Formula & Space group & System & Functional & Average volume per atom [Å3/atom] & experiment \\
\hline
Si7C6Ge & Cm & at 4 GPa & PET-OMAD-S (machine-learned potential) & 12 & - \\
HfW & Pm-3m & +0.8% biaxial strain in the (110) plane & PET-OMAD-S (machine-learned potential) & 18 & - \\
HfZrNbN3 & Imm2 & - & PBE & 11 & - \\
ZnIn2SnO6 & P-6m2 & at 1.5 GPa & r²SCAN+D3(BJ)-ATM & 12 & - \\
PbTiO3 & R3m & - & r2SCAN & 13 & PbTiO3 (P4mm): volume = 12.62 Å³/atom (298 K, diffraction) \\
Cd5Zn3SSe7 & R3m & - & PET-OMat-S (machine-learned potential) & 27 & - \\
CuHfN2 & P3m1 & -1.5% uniaxial strain along [0001] & PET-MAD-S 1.6 (machine-learned potential) & 11 & - \\
Cu4InGa3O8 & P-3m1 & -1.5% biaxial strain in the (0001) plane & PBE & 12 & - \\
NbWO5 & I4mm & - & vdW-DF & 19 & - \\
InAl3P2As2 & Pmm2 & - & BLYP & 25 & - \\
CoTi2 & Fm-3m & - & r2SCAN & 16 & CoTi2 (Fd-3m): volume = 12.70 Å³/atom (diffraction) \\
Au & Fm-3m & - & r2SCAN & 18 & volume = 16.88 Å³/atom (293 K, diffraction) \\
B1 yttrium monoselenide & - & -2.4% biaxial strain in the (001) plane & LDA & 21 & unstrained YSe (Fm-3m): volume = 23.76 Å³/atom (diffraction) \\
W3MoSe8 & Imm2 & - & GFN1-xTB (tight binding) & 19 & - \\
InAlPSb & Pmm2 & -1% uniaxial strain along [001] & PET-OMAD-S+D3(BJ) (machine-learned potential) & 26 & - \\
1T-hafnium disulfide & P-3m1 & - & vdW-DF-cx & 22 & - \\